Compound	Symmetry	System	Functional	Remark	Result	observed
DyCd3	I4/mmm	uniaxial [110] strain of -2.4%	PBEsol	-	magnetic moment 0.00 μB per atom	-
AlIrNbLi	P-43m	-	SCAN	doubtful: it includes the strain energy of another functional's geometry	energy relative to the F-43m order 371.8 meV/atom	-
V2Sc	P6/mmm	+2% (0001) biaxial strain	r2SCAN	-	strain normal to the (0001) plane -1.364 %	-
BiSnAu2	P3m1	constrained to the Cu2SnBi lattice	r2SCAN	-	theoretical band gap 0.00 eV	-
U2AsN2	P-3m1	-	SevenNet-0 (machine-learned potential)	-	bulk modulus 129 GPa	-
NiCo2Si2	R3m	-	LDA	-	density of states within about 0.2 eV of the Fermi level 0.477 states/eV per atom	-
Al3P2As	C2/c	-	LDA	doubtful: it includes the strain energy of another functional's geometry	energy relative to the Immm order 0.414 meV/atom	-
ReCo3	P63/mmc	on the lattice of ReIr3	MS1	-	spin polarisation near the Fermi level 0.05 %; largest spin moment on one atom 1.766 μB	-
C6F15P	R-3	at 6 GPa	MACE-MPA-0+D3(BJ) (machine-learned potential)	-	volume 10.6 Å³ per atom	C6F15P (R-3) at ambient pressure: volume = 12.85 Å³/atom (100 K, diffraction)
CaZn2O3	Immm	-	r2SCAN	-	volume 11.5 Å³ per atom	-
AlTi7N2	Fm-3m	-	MACE-MPA-0 (machine-learned potential)	-	bulk modulus 151 GPa	-
CsCaBiBr6	P-31m	-	r2SCAN	-	volume 40.5 Å³ per atom	-
copper indium telluride	R3m	-	PET-MAD-S 1.6 (machine-learned potential)	-	bulk modulus 45 GPa	CuInTe2 (chalcopyrite, I-42d): bulk modulus = 36 GPa
Hg2Zn3MgS2Se4	Cm	-	PET-OMat-S+D3(BJ) (machine-learned potential)	-	lowest optical phonon at the zone centre (negative if imaginary) 18.28 cm⁻¹	-
GaKOSe	Pmm2	-	PBEsol	-	formation energy -1.16 eV per atom	-
In2MgSiTeSe3	Cm	-	LDA	doubtful: it includes the strain energy of another functional's geometry	formation energy -0.52 eV per atom	-